[r2SCAN] Hf4CuAl2 [Cmmm]: atomic volume = 18.3 Å³ per atom
[r2SCAN] Li2AgTaO4 [P2/c]: atomic volume = 10.8 Å³ per atom
[r2SCAN] KPbVO4 [P-3m1]: atomic volume = 16.3 Å³ per atom
[r2SCAN+rVV10] Rb3Mo2I3Br6 [Cm]: atomic volume = 34.5 Å³ per atom
[r2SCAN] Ni9Fe2Nd3B4 [P6/mmm]: atomic volume = 12.5 Å³ per atom
[r2SCAN] Mn2Au [P6222]: atomic volume = 16.0 Å³ per atom [measured: Mn2Au (I4/mmm): volume = 15.76 Å³/atom (diffraction)]
[PBE] SrAl2O4 [P6322]: atomic volume = 14.4 Å³ per atom [measured: SrAl2O4 (P21): volume = 13.71 Å³/atom (diffraction)]
[r2SCAN] NaYS2 [R-3m]: atomic volume = 22.7 Å³ per atom [measured: volume = 22.49 Å³/atom (302 K, diffraction)]
[r2SCANh] TiBO3 [C2/c]: atomic volume = 9.4 Å³ per atom [measured: TiBO3 (R-3c): volume = 9.42 Å³/atom (diffraction)]
[r2SCAN+U+rVV10] VRbBr3 [P63/mmc]: atomic volume = 29.6 Å³ per atom [measured: volume = 29.85 Å³/atom (diffraction)]
[r2SCAN+U] Na2FeTeO6 [R3]: atomic volume = 12.2 Å³ per atom
[r2SCAN] Al3MnZr2 [P63/mmc]: atomic volume = 17.5 Å³ per atom
[r2SCAN+U] OsCrCeO6 [P21/c]: atomic volume = 11.6 Å³ per atom
[PBE] Rh4Mn3LaO12 [Im-3]: atomic volume = 10.8 Å³ per atom
[r2SCAN+U] AuCoF8 [C2/m]: atomic volume = 13.1 Å³ per atom
[r2SCAN+rVV10] Hg4CdO5 [C2]: atomic volume = 15.8 Å³ per atom
[r2SCAN+rVV10] mitscherlichite (K2CuCl4·2H2O): atomic volume = 16.2 Å³ per atom [measured: volume = 17.06 Å³/atom (diffraction)]
[r2SCAN] MgBe(SO4)2 [P-4]: atomic volume = 13.8 Å³ per atom
[PBE] Co2CuO4 [Fd-3m]: atomic volume = 9.6 Å³ per atom
[r2SCAN+rVV10] InAgTe2 [Pna21]: atomic volume = 33.5 Å³ per atom [measured: InAgTe2 (I-42d): volume = 33.02 Å³/atom (diffraction)]
[r2SCAN+rVV10] GdHCl [R-3m]: atomic volume = 19.0 Å³ per atom
[r2SCAN] Ra2BaWO6 [Fm-3m]: atomic volume = 17.7 Å³ per atom
[r2SCAN] Sn4IrLi [I4/mcm]: atomic volume = 20.8 Å³ per atom [measured: volume = 20.35 Å³/atom (diffraction)]
[PBE] AgSc5Li2 [P-6m2]: atomic volume = 22.6 Å³ per atom
[r2SCAN] Cd3LiCsTe4 [R3m]: atomic volume = 35.4 Å³ per atom
[r2SCAN] CaSO4 [P3121], no spin: atomic volume = 12.5 Å³ per atom [measured: CaSO4 (Cmcm): volume = 12.73 Å³/atom (diffraction)]
[PBE] α-Gd2S3: atomic volume = 22.3 Å³ per atom [measured: volume = 22.06 Å³/atom (293 K, diffraction)]
[r2SCAN+rVV10] Hf5MgTe2 [I4/mcm], no spin: atomic volume = 21.1 Å³ per atom
[HSE06] PtAcP [P63/mmc]: atomic volume = 22.5 Å³ per atom
[r2SCAN] Cu7O8 [P2/m]: atomic volume = 11.8 Å³ per atom
[r2SCAN+rVV10] Cs3Ru4P4 [P4mm], no spin: atomic volume = 25.7 Å³ per atom
[PBEsol] Mn2Ba2RaO8 [R-3m]: atomic volume = 15.4 Å³ per atom